Computed values

Crystal, Symmetry, Case, measured, Theory, Average volume per atom [Å3/atom]
3R-MoS2, -, -, volume 17.68 Å³/atom (diffraction), optB88-vdW, 18
ZrO2, #137, -, volume 11.16 Å³/atom (diffraction), CHGNet 0.3.0+D3(BJ) (machine-learned potential), 11
AgInO, #123, at p = 2.5 GPa, -, GGA-PBEsol, 16
NaCoO2, #164, -, -, MACE-MPA-0+D3(BJ) (machine-learned potential), 10